Benchmark for BaHAsO4·H2O (Pbca)

Volume
- calculated, DFT-r2SCAN: 12.47 Å³/atom
- lab: 12.45 Å³/atom (diffraction)